Simulation summary

Mn5Ni (Amm2)
functional: MEAM (force field)
mean atomic volume: 12.2 Å³/atom

C12H20CoN2O12 (C2/m), at 1 GPa
functional: r2SCAN+rVV10
mean atomic volume: 8.5 Å³/atom
measured: C12H20CoN2O12 (C2/m) at ambient pressure: volume = 9.18 Å³/atom (293 K, diffraction)

Cs2LiCoF6 (P-3m1)
functional: DFT (PBEsol)
mean atomic volume: 16.5 Å³/atom

kotulskite (PdTe)
functional: optB88-vdW
mean atomic volume: 22.9 Å³/atom
measured: volume = 21.17 Å³/atom (diffraction)

HfTi2PdNi3P4 (Pm), at 4 GPa
functional: HSE06 hybrid DFT
mean atomic volume: 13.8 Å³/atom

ZrNiSi2 (Cmcm)
functional: r2SCAN+rVV10
mean atomic volume: 14.4 Å³/atom

Ca2YO3 (P-3m1)
functional: r2SCAN meta-GGA
mean atomic volume: 13.7 Å³/atom

PbSiGe2 (Pmm2), -0.75% biaxial strain in the (001) plane
functional: DFT (PBEsol)
mean atomic volume: 25.8 Å³/atom

SnTe (Pm-3m)
functional: HSE06 hybrid DFT
mean atomic volume: 28.8 Å³/atom
measured: SnTe (Fm-3m): volume = 31.11 Å³/atom (diffraction)

RhAgP2O8 (C2/m), +3% biaxial strain in the (001) plane
functional: MACE-MPA-0 (machine-learned potential)
mean atomic volume: 13.5 Å³/atom

Cd2SnSe3S (Cm), +2.4% uniaxial strain along [001]
functional: DFT (PBEsol)
mean atomic volume: 28.2 Å³/atom

MgAlInSnO6 (R3)
functional: DFT (PBEsol)
mean atomic volume: 11.0 Å³/atom